RbGe₃As₃ (Cmc2₁) | DFT (r2SCAN) | modulus of rigidity: 15 GPa | Young's modulus: 37 GPa
Ti₅As₆ (C2/m) | DFT (r2SCAN) | cell volume per atom: 18.4 Å^3/atom
Rb2LiAlSb2 (P-4m2) | DFT (PBE) | E_f: -0.47 eV per atom
Ag₂Co₂SnSe₅ (C2) | DFT (r2SCAN) | density: 5.69 g cm⁻³ | energy above the convex hull of competing phases: 10 meV/atom | cohesive energy (E_coh): 3.41 eV per atom
Sr4Ni11O25 (P-1) | r2SCAN+rVV10 | E_f: -1.45 eV per atom
Nd3Pt3Bi4 (R3m) | DFT (r2SCAN) (remark: 4f moments left out; the magnetic order is undecided) | largest atom-resolved magnetic moment: 0.11 Bohr magnetons | μ_0M_s: 0.03 T | spin polarization ratio at the Fermi energy (absolute value): 20 %
GaNbMoO₇ (R3) | DFT (r2SCAN) | E_f: -2.33 eV per atom
NaPrTiO4 (Pmc21) | DFT (r2SCAN) | E_f: -3.09 eV per atom
Rb3CaMgSbO6 (C2) | hybrid DFT (HSE06) | theoretical bandgap: 4.50 eV
K₃Mn₂Ge₂O₈ (C2) | DFT (PBE) | density: 3.19 g cm⁻³ | energy above the convex hull of competing phases: 64 meV/atom | cohesive energy (E_coh): 4.49 eV per atom | DOS at the Fermi level: 0.53 per eV per atom
La₃BiS₆ (Pmn2₁) | hybrid DFT (HSE06) | theoretical bandgap: 1.79 eV
rhombohedral silver bismuth diselenide | DFT (PBE) | cell volume per atom: 25.3 Å^3/atom [experiment: volume = 24.77 Å³/atom (diffraction)]
LiLaS₂ (P3m1) | r2SCAN+rVV10 | density: 3.46 g cm⁻³ | energy above the convex hull of competing phases: 87 meV/atom | cohesive energy (E_coh): 5.07 eV per atom
potassium metaarsenate (KAsO₃) (R-3) | DFT (r2SCAN) | E_f: -1.67 eV per atom
Sr₂FeSiO₆ (Fm-3m) | r2SCAN+U | E_f: -2.66 eV per atom
Ce₄Ni₁₅Al₅ (Cmmm) | DFT (r2SCAN) (remark: the magnetic order is undecided) | largest atom-resolved magnetic moment: 0.43 Bohr magnetons | μ_0M_s: 0.06 T | spin polarization ratio at the Fermi energy (absolute value): 25 %